First-principles data

compound & symmetry & system & theory & remark & result & expt. \\
\hline
AgAuIn$_4$ & I422 & - & PBEsol & - & alloy formation enthalpy from the I4/mcm parent compounds AgIn$_2$ and AuIn$_2$ -6.093 meV per atom & - \\
MnTe2S6 & C2/m & - & r2SCAN+rVV10 & - & maximum local spin moment 3.061 μB & - \\
ZrNi$_2$Si$_2$ & I4/mmm & - & r2SCAN & - & a-axis lattice constant 3.751 angstrom; cell parameter along the c axis 9.639 angstrom & a = 3.75, c = 9.68 Å (diffraction) \\
Sr$_2$ZnO$_3$ (001) & C2/c & film thickness 11.8 Å & optB88-vdW & - & ionisation energy 4.7 eV & - \\
SrMn$_2$Sb$_2$ & P-3m1 & Ge dopant on a Sb site, 1/12 substitution & PBEsol+DMFT & - & largest screened d-shell local moment in the paramagnetic phase 4.729 μB; maximum equal-time d-shell moment 4.759 μB & - \\
Zr$_4$Ga$_2$BC & P2/m & - & HSE06 & doubtful: it includes the strain energy of another functional's geometry & alloy formation enthalpy from the R-3m parent compounds Zr$_2$GaC and Zr$_2$GaB -2.575 meV per atom & - \\
GeSi$_7$ & R-3m & Sb dopant on a Ge site, +0.8% biaxial strain in the (0001) plane (cubic {111}), 1 in 4 substituted & HSE12 & - & mean density of states in a window of roughly ±0.4 eV centred on E$_F$ 0.344 states/eV per atom & - \\
IrPTe (001) & P2$_1$/c & film thickness 6.0 Å & PBEsol & - & γ$_{surf}$ 1.0 J m⁻² & - \\
MgRh$_2$NiN & P4/mmm & Ga dopant on a Ni site, 1/6 substitution & vdW-DF-C09 & doubtful: it includes the strain energy of another functional's geometry & ΔE$_{sub}$ 0.4 eV & - \\
TaV$_2$Si$_6$ & C222 & neutral vanadium vacancy, vs. pure elements, 36 atoms/cell & optB88-vdW & doubtful: it includes the strain energy of another functional's geometry & E$_{form}$ 2.9 eV & - \\
Zr$_5$Ag & P4/mmm & neutral Zr vacancy (site 1 of 3), 24-atom host supercell & r2SCAN & - & average outward displacement of the defect's nearest neighbors -0.022 angstrom; largest atomic shift in the host crystal 0.056 angstrom & - \\
MgPbSnSe$_3$ (11-20) & P3m1 & film thickness 8.3 Å & HSE06 & - & ionisation energy 5.2 eV & - \\
rocksalt CrN & Fm-3m & - & HSE12 & not the ground state & maximum local spin moment 2.839 μB & ordered moment = 2.4 μB (for Cr, in the orthorhombic phase below the Néel point, by neutron diffraction) \\
SrMoNiP$_2$ (100) & I-4m2 & film thickness 3.9 Å & HISS & - & ionisation energy 4.5 eV & - \\
FrGaP (100) & Immm & film thickness 5.8 Å & r2SCAN & - & γ$_{surf}$ 0.6 J m⁻² & - \\
ZrRh$_5$Al$_4$ & - & thin film exposing the (101) face, ~9 Å thick, indexed on the ordered crystal's axes & HSE06 & - & mean density of states in a window of roughly ±0.2 eV centred on E$_F$ 0.300 states/eV per atom & - \\
W$_2$IrRh & - & thin film exposing the (110) face, thickness ≈ 8 Å & PBEsol & - & mean density of states in a window of roughly ±0.2 eV centred on E$_F$ 0.967 states/eV per atom & - \\
AgHgPS$_4$ & I-4 & - & r2SCAN & - & a-axis lattice constant 5.965 angstrom; cell parameter along the c axis 9.646 angstrom; D$_{calc}$ 4.526 g/cm3; mean NN distance 2.193 angstrom; average distance between Hg and its 4 nearest neighbours 2.573 angstrom & - \\
ZrSnS$_4$ & C2/m & neutral S vacancy (next to 2 Sn and 1 Zr), 36-atom host supercell & rVV10 & - & calculated width of the largest electronic gap close to E$_F$ 0.739 eV; calculated HOMO-LUMO gap 0.000 eV & - \\
K$_4$Ta$_3$BiO$_{12}$ & Im-3m & neutral interstitial Ne, 40-atom host supercell & r2SCAN+rVV10 & - & calculated width of the largest electronic gap close to E$_F$ 1.286 eV; calculated HOMO-LUMO gap 1.286 eV & - \\
Sr$_2$InSn (100) & P2$_1$/m & film thickness 18.7 Å & HSE06 & - & mean density of states in a window of roughly ±0.2 eV centred on E$_F$ 0.409 states/eV per atom & - \\
Ga7P3As4 & R3m & neutral As-on-Ga antisite (site 1 of 7), 42-atom cell, from the pure elements & PET-OMat-S (machine-learned potential) & - & E$_{form}$ 1.9 eV & - \\
Hf$_2$Au$_3$ (110) & I4/mmm & film thickness 7.3 Å & r2SCAN & - & vacuum work function 4.4 eV & - \\
MgTiIrGa & F-43m & - & LDA & - & birefringence (n$_e$ − n$_o$) 0.000 & - \\
ScCo$_4$Au & F-43m & - & PBEsol & - & mean density of states in a window of roughly ±0.4 eV centred on E$_F$ 1.221 states/eV per atom; spin polarization P close to the Fermi level -71.05 %; maximum local spin moment 1.506 μB & - \\
HfZrTi$_3$N$_5$ & I4mm & C dopant on a N site (next to 1 Hf, 4 Ti and 1 Zr), 20% C-doped & BEEF-vdW & - & mean density of states in a window of roughly ±0.4 eV centred on E$_F$ 0.381 states/eV per atom & - \\
Cd$_2$Mg$_3$ZnO$_6$ & Cm & - & PBEsol & - & D$_{calc}$ 4.863 g/cm3; mean NN distance 2.008 angstrom; a-axis lattice constant 18.04 angstrom; lattice parameter b 3.376 angstrom; cell parameter along the c axis 5.148 angstrom; conventional unit-cell parameter β 90.06 deg & - \\
TaSnSe$_2$ & P-6m2 & - & r2SCAN+SOC & - & formation enthalpy -0.7 eV/atom & - \\
HfTiZr4Ga4 & P4/m & - & BLYP & - & mean density of states in a window of roughly ±0.4 eV centred on E$_F$ 1.117 states/eV per atom; maximum local spin moment 0.000 μB & - \\
Mn6IrCo & P-6m2 & neutral Co-on-Mn antisite (site 2 of 2), 24-atom cell & TASK & - & mean density of states in a window of roughly ±0.4 eV centred on E$_F$ 0.991 states/eV per atom & - \\
MoAl$_5$ & R-3c & Mg dopant on a Mo site, 1/8 substitution & optB88-vdW & - & mean density of states in a window of roughly ±0.4 eV centred on E$_F$ 0.304 states/eV per atom & - \\
CaY2Cu6 & P6/mmm & - & OFR2 & - & mean density of states in a window of roughly ±0.4 eV centred on E$_F$ 0.579 states/eV per atom & - \\